Volume: theory against experiment

AgSbS2 (C2): calculated: rev-vdW-DF2 21.74 Å³/atom | lab: 23.04 Å³/atom (diffraction)
Rb2SiS3 (C2/m): calculated: DFT-PBE 31.32 Å³/atom; r2SCAN+rVV10 29.02 Å³/atom; DFT-r2SCAN 30.03 Å³/atom; the RPA on the volume (on PBEsol's orbitals) 29.17 Å³/atom; DFT-HSE06 30.76 Å³/atom | lab: 29.48 Å³/atom (296 K, diffraction)
Ruddlesden-Popper Ba2ZrO4 (I4/mmm): calculated: OFR2 16.62 Å³/atom; r2SCAN0 16.71 Å³/atom; DFT (LDA) 16.17 Å³/atom; DFT-r2SCAN 16.95 Å³/atom; DFT-PBE 17.3 Å³/atom; CHGNet 0.3.0 (machine-learned potential) 17.57 Å³/atom; DFT-PBEsol 16.58 Å³/atom; DFT-HSE06 16.8 Å³/atom | lab: 17.16 Å³/atom (diffraction)
BaCd2Ge2 (I4/mmm): calculated: MACE-MPA-0 (machine-learned potential) 25.7 Å³/atom; BEEF-vdW 26.67 Å³/atom; DFT-PBEsol 24.28 Å³/atom; r2SCAN+rVV10 24.65 Å³/atom; WC 24.3 Å³/atom; DFT-r2SCAN 25.13 Å³/atom | lab: 25.03 Å³/atom (298 K, diffraction)
NaMn(CN)3 (R-3): calculated: DFT-r2SCAN 14.54 Å³/atom | lab: 15.21 Å³/atom (300 K, diffraction)
LiVSi2O6 (P21/c): calculated: r2SCAN+U 10.31 Å³/atom | lab: 10.24 Å³/atom (113 K, diffraction)
PbI2 (P63mc): calculated: DFT-PBE 49.49 Å³/atom | lab: 41.84 Å³/atom (diffraction)
K2SbCl3F2 (P212121): calculated: DFT-r2SCAN 25.01 Å³/atom | lab: 24.95 Å³/atom (296 K, diffraction)
C4H13Cl2N5O2 (C2/c): calculated: r2SCAN+rVV10 9.64 Å³/atom | lab: 10.19 Å³/atom (298 K, diffraction)
Mn2(SO3)(OH)2 (Pnma): calculated: r2SCAN+U 10.94 Å³/atom | lab: 10.96 Å³/atom (293 K, diffraction)
epsilon-Fe3N: calculated: DFT-PBE 10.22 Å³/atom; PET-OMat-S (machine-learned potential) 10.1 Å³/atom; DFT (LDA) 9.258 Å³/atom; SevenNet-0 (machine-learned potential) 10.13 Å³/atom; DFT-r2SCAN 10.17 Å³/atom; SevenNet-l3i5 (machine-learned potential) 10.14 Å³/atom; DFT-PBEsol 9.668 Å³/atom; optB86b-vdW 9.874 Å³/atom | lab: 10.58 Å³/atom (diffraction)
Sr2(C2HO4)2(C2O4)·2H2O (P21/c): calculated: r2SCAN+rVV10 10.69 Å³/atom; DFT-r2SCAN 10.94 Å³/atom | lab: 10.95 Å³/atom (diffraction)